Calculated properties

Compound  Space group  Functional  Remark  Result  lab value
LaOI  P4/nmm  HSE06  -  calculated VBM–CBM gap 4.59 eV  band gap = 4.82 eV (powder, diffuse reflectance)
tetragonal NdMn2Ge2  I4/mmm  r2SCAN  4f moments left out  largest local moment 3.64 Bohr magnetons; μ_0M_s 0.00 T; magnitude of the spin polarisation P at the Fermi energy 0.00 %; energy of the lowest non-ferromagnetic order relative to the ferromagnetic state -76 meV per magnetic atom  ordered moment = 2.7 μB (for Mn, 2 K, neutron diffraction), saturation moment per atom = 1.2 μB (ThCr2Si2 type, powder, 4.2 K, at 20 kOe, Faraday method)
AgInTe2  I-42d  AMSET without the carriers' screening of phonons (r2SCAN's bands fitted to HSE06's, with spin-orbit coupling)  -  POP share of the total hole scattering rate at 300 K (pure crystal) 93 %; AMSET p-type PF_best/PF_worst at 300 K and the optimal doping for the best axis 1.1; peak thermoelectric power factor (PF) for holes along the most favorable axis calculated with AMSET at 300 K 10.5 μW/(cm K²); AMSET electrical conductivity at 300 K for a hole concentration of 10¹⁹ cm⁻³ 110 S/cm; AMSET carrier mobility at a p-type doping level of 10¹⁹ cm⁻³ and T = 300 K 69 cm²/(V s)  -
trigonal Hf4ZrAl3C7  P3m1  r2SCAN  -  bulk modulus B0 217 GPa  -